{"formula": "BaGe2O5", "sg": "#15", "xc": "rigid-ion Morse (force field)", "volume [Å³ per atom]": 13.1}
{"formula": "CaLaGa4", "sg": "#44", "xc": "PBEsol", "elastic Debye temperature [K]": 291.3}
{"formula": "LuNiSiN", "sg": "#129", "xc": "LDA", "formation energy [eV per atom]": -1.28}
{"formula": "CuCoS2", "sg": "P21/m", "xc": "SCAN+rVV10", "volume [Å³ per atom]": 15.9}
{"formula": "zinc-blende CuO", "case": "+2.4% [110] uniaxial strain, lateral dimensions fixed", "xc": "r2SCAN", "lowest optical phonon at the zone centre (negative if imaginary) [cm⁻¹]": 293.5}
{"formula": "HgO", "sg": "#154", "lab value": "a = 3.577, c = 8.681 Å (diffraction)", "xc": "r²SCAN+D3(BJ)", "remark": "doubtful: two programs disagree under rev-vdW-DF2", "lattice constant a [Å]": 3.585, "lattice constant c [Å]": 8.745, "mean distance to the nearest neighbour [Å]": 2.063, "shortest distance from Hg to another atom [Å]": 2.063}
{"formula": "Pb4SiGe3", "sg": "#160", "xc": "HSE06", "volume [Å³ per atom]": 30.2}
{"formula": "FrTl2Cl3", "sg": "#139", "xc": "TASK", "theoretical band gap [eV]": 5.24}
{"formula": "Sn3Ge2Si", "sg": "Imm2", "xc": "PBEsol", "volume [Å³ per atom]": 27.8}
{"formula": "Sc4HfTaCo6", "sg": "#139", "xc": "r2SCAN", "magnetic moment [μB per atom]": 0.28}
{"formula": "MgY2SnN4", "sg": "#121", "xc": "evGW0@r²SCAN", "theoretical smallest direct gap [eV]": 2.933}
{"formula": "HfZr2TiN4", "sg": "Pmm2", "xc": "HSE06", "remark": "doubtful: it includes the strain energy of another functional's geometry", "formation energy [eV per atom]": -1.79}
{"formula": "ZrPt6Si4", "sg": "#187", "xc": "HSE06", "remark": "without LO-TO splitting", "highest zone-center phonon [cm⁻¹]": 457}
{"formula": "TaNbWC2", "sg": "P2/m", "xc": "mBEEF", "density of states within about 0.4 eV of the Fermi level [states/eV per atom]": 0.447}
{"formula": "BaLaCoS4", "sg": "I4mm", "xc": "PBEsol", "remark": "without LO-TO splitting", "highest zone-center phonon [cm⁻¹]": 423}
{"formula": "Pt", "sg": "#166", "xc": "PBEsol", "lowest optical phonon at the zone centre (negative if imaginary) [cm⁻¹]": 21.59}
{"formula": "TaMo2Pt", "sg": "P42/mmc", "xc": "MACE-MPA-0 (machine-learned potential)", "bulk modulus [GPa]": 274}
{"formula": "Si4GeSn3", "sg": "P2", "xc": "LDA", "volume [Å³ per atom]": 24.8}
{"formula": "Sc2N", "sg": "#164", "xc": "r2SCAN", "density [g/cm³]": 3.551, "mean distance to the nearest neighbour [Å]": 2.225, "lattice constant a [Å]": 3.226, "lattice constant c [Å]": 5.391, "mean distance from the N site to its 6 nearest neighbours [Å]": 2.225}
{"formula": "Li5AuO4", "sg": "#12", "xc": "LDA", "volume [Å³ per atom]": 9.7}
{"formula": "SC16 GaAs", "sg": "#205", "case": "under biaxial strain of +2.25% in the (111) plane, other dimensions fixed", "lab value": "unstrained GaAs (zincblende, F-43m): band gap 1.43 eV", "xc": "r2SCAN", "theoretical band gap [eV]": 0.00}
{"formula": "Mo2IrSi3", "sg": "#123", "xc": "r2SCAN", "density of states within about 0.2 eV of the Fermi level [states/eV per atom]": 0.582}
{"formula": "Rh5Cd", "sg": "#123", "case": "+2.4% [110] uniaxial strain", "xc": "HSEsol", "theoretical band gap [eV]": 0.00}
{"formula": "wurtsalt ZnZrN2", "xc": "r2SCAN", "mean electronic relative permittivity": 7.944, "long-wavelength refractive index (mean over directions)": 2.819, "birefringence (extraordinary less ordinary index)": -0.289}
{"formula": "CsKBiF6", "sg": "#156", "xc": "HSE06", "remark": "doubtful: the cell and its end members may not have kept one structure", "energy of mixing from Cs2BiF6 and K2BiF6 in the P-3m1 structure [meV/atom]": 12.11}
{"formula": "FrYTe2", "sg": "#194", "xc": "MS1", "theoretical smallest direct gap [eV]": 2.267}
{"formula": "Ni2GeO4", "sg": "Fd-3m", "case": "at 16 GPa", "xc": "HSE06", "theoretical band gap [eV]": 4.09}
{"formula": "KNa2SbS2Se2", "sg": "Fmm2", "xc": "PBEsol", "transverse speed of sound in a polycrystal [km/s]": 1.825, "elastic Debye temperature [K]": 202.6}
{"formula": "Al4PAs2Sb", "sg": "#82", "xc": "PBEsol", "bulk modulus [GPa]": 70}
{"formula": "SrEuIr4Ge4", "sg": "#65", "xc": "PBEsol", "formation energy [eV per atom]": -0.70}
{"formula": "CuAu2Zn", "sg": "#123", "xc": "AM05", "formation energy [eV per atom]": -0.16}
{"formula": "InAl2P2N", "sg": "#119", "xc": "PBEsol", "density [g/cm³]": 3.842, "mean distance to the nearest neighbour [Å]": 2.201, "lattice constant a [Å]": 3.746, "lattice constant c [Å]": 15.08, "mean distance from the N site to its 4 nearest neighbours [Å]": 2.027}